Computed values

* MgS2 [No. 166], relaxed from R-3m: GGA-PBE (remark: doubtful) ε(0) 9.3
* Al3BN4 [P-43m]: LDA ε(0) 9.6
* ScHF2 [No. 123]: LDA ε(0) 9.4
* Mg3ZnS3Se [Pmm2], -2% biaxial strain in the (001) plane: GGA-PBEsol ε(0) 7.4
* rhombohedral perovskite AlLaO3, at the lattice parameters of YAlO3: GGA-PBEsol ε(0) 20.7 [measured: unstrained AlLaO3 (perovskite, R-3c): static permittivity = 24 (300 K, length-dependent impedance measurement)]
* HfO2 [P42/nmc], +3% uniaxial strain along [001], other dimensions held: GGA-PBEsol (remark: doubtful) ε(0) 134.7 [measured: HfO2 (phase not stated): static permittivity = 25 (gate dielectric)]
* tetragonal PbTiO3 [P4mm], at 2.5 GPa: GGA-PBEsol ε(0) 151.8 [measured: PbTiO3 (P4mm) at ambient pressure: static permittivity = 200 (ceramic, approximate)]
* ordered Ba0.5Ca0.5FCl [No. 99], +1.6% [001] uniaxial strain: LDA ε(0) 10.7
* matlockite-type BaFI [No. 129], -1.5% [110] uniaxial strain: r²SCAN ε(0) 8.9 [measured: unstrained BaFI (P4/nmm): static permittivity = 8.8]
* ordered Sn0.25Si0.75C [No. 215]: GGA-PBEsol ε(0) 11.6
* A-type Y2O3 [No. 164]: GGA-PBE ε(0) 21.8 [measured: Y2O3 (cubic, Ia-3): static permittivity = 15]
* γ-MgH2 [Pbcn]: GGA-PBE ε(0) 11.0
* w-AlN, at a pressure of 12 GPa: GGA-PBE ε(0) 8.3 [measured: AlN (wurtzite, P63mc) at ambient pressure: static permittivity = 8.5 (300 K)]
* AgRb2I3 [No. 164]: GGA-PBEsol ε(0) 9.3
* Na2HCl [No. 166]: GGA-PBEsol ε(0) 8.9
* Cd4SeS3 [P-43m]: r2SCAN+D4 ε(0) 9.2
* ilmenite-type ZnTiO3 [R-3]: GGA-PBEsol ε(0) 25.4 [measured: static permittivity = 19 (microwave dielectric resonator)]
* HfZr2O6 [C2], on the lattice of HfTi2O6: GGA-PBEsol ε(0) 5.5
* MoSeTe [No. 186], -1% isotropic strain within the (0001) plane: PBE+D3(BJ) ε(0) 17.7
* ZnCd2S2Se [No. 44], -2.4% [010] uniaxial strain: GGA-PBEsol (remark: doubtful) ε(0) 10.1
* Ba2H3NO6 [No. 189], +3.6% biaxial strain parallel to (0001), zero out-of-plane strain: GGA-PBEsol ε(0) 13.0
* w-BN [No. 186], uniaxial ε_[11-20] = -3%, ε⊥ = 0: GGA-PBEsol ε(0) 6.7 [measured: unstrained BN (cubic): static permittivity = 7.1 (polycrystal, 298 K, hot-pressed compact of crystallites, infrared reflectivity oscillator analysis)]
* β-GaSe [P63/mmc], +3.38% shear strain between [1-100] and [0001]: PBE+D3(BJ) (remark: doubtful) ε(0) 10.2 [measured: unstrained GaSe (hexagonal, P63/mmc): static permittivity = 10.6 (in the basal plane)]
* NaInO2 [R-3m], +1.6% biaxial strain in the (0001) plane: GGA-PBE ε(0) 11.9